Calculated properties

Experimentally, unstrained Fe0.333Co0.333Ni0.333 (alloy, Fm-3m) has a saturation moment per atom of 1.702 μB (5 K, SQUID magnetometry). When FeCoNi (P2/m, no. 10) (uniaxial ε_[001] = +1.6%, ε$_{⊥}$ = 0) is calculated with PBEsol, the net magnetic moment is 1.67 μB per atom. We ran LAK on MoAs$_{2}$ (Pa-3, no. 205) and found that its net magnetic moment is 0.72 μB per atom.